DFT results

We ran DFT-PBE on IrO₃Ti in R3c, No. 161 and found that its formation enthalpy is -1.63 eV atom⁻¹.

We ran DFT-r2SCAN on Al4HfC4 in P-3m1 (remark: doubtful: it includes the strain energy of another functional's geometry) and found that its formation enthalpy is -0.45 eV atom⁻¹.

We ran DFT-r2SCAN on Co₃PbSi₂Ti₃ in P6̄2m, No. 189 and found that its formation enthalpy is -0.42 eV atom⁻¹.

When Ge₂PbSn in R3m, No. 160 is calculated with DFT-PBE, the formation enthalpy is 0.15 eV atom⁻¹.

We ran DFT-PBE on CuIn₈Mn₂Zn in P422, No. 89 and found that its formation enthalpy is 0.06 eV atom⁻¹.

We ran r2SCAN+rVV10 on NbPtS₄ in P3̄m1, No. 164 (remark: doubtful: it includes the strain energy of another functional's geometry) and found that its formation enthalpy is -0.85 eV atom⁻¹.

When Ge6O in P-31c is calculated with DFT-PBEsol, the formation enthalpy is 0.05 eV atom⁻¹.

We ran DFT-r2SCAN on LaPO₄ (lanthanum phosphate) in I4₁/amd, No. 141 (remark: doubtful: it includes the strain energy of another functional's geometry) and found that its formation enthalpy is -3.32 eV atom⁻¹. Measurements on LaPO4 (P21/c) find a formation enthalpy of -1994 kJ/mol (powder, 298 K, oxide melt solution calorimetry).

We ran SevenNet-l3i5 (machine-learned potential) on ordered W₀.₂₅Mo₀.₇₅Si₂ in C2/m, No. 12 and found that its formation enthalpy is -0.48 eV atom⁻¹.

We ran DFT (LDA) on Li₂Se₇SrTa₂ in I4/mmm, No. 139 (remark: doubtful: it includes the strain energy of another functional's geometry) and found that its formation enthalpy is -0.88 eV atom⁻¹.

We ran revTPSS on VMoO₅ (vanadyl molybdate) in I4mm, No. 107 (remark: doubtful: it includes the strain energy of another functional's geometry) and found that its formation enthalpy is -1.87 eV atom⁻¹.

We ran DFT-PBEsol on ordered In₀.₁₂₅Ga₀.₆₂₅Sc₀.₂₅N in P4̄2m, No. 111 and found that its formation enthalpy is -0.73 eV atom⁻¹.

We ran PET-OMat-S (machine-learned potential) on ordered Sn₀.₂Ge₀.₁Si₀.₇ in Imm2, No. 44 and found that its formation enthalpy is 0.10 eV atom⁻¹.

We ran MACE-MPA-0 (machine-learned potential) on Ba₃CaOP₂ in P4/mmm, No. 123 and found that its formation enthalpy is -1.30 eV atom⁻¹.

When SrAl2ZrO6 in R32 is calculated with DFT (LDA) (remark: doubtful: it includes the strain energy of another functional's geometry), the formation enthalpy is -3.64 eV atom⁻¹.

When Al₆NiPt₃ in P3m1, No. 156 is calculated with DFT-PBE (remark: doubtful: it includes the strain energy of another functional's geometry), the formation enthalpy is -0.86 eV atom⁻¹.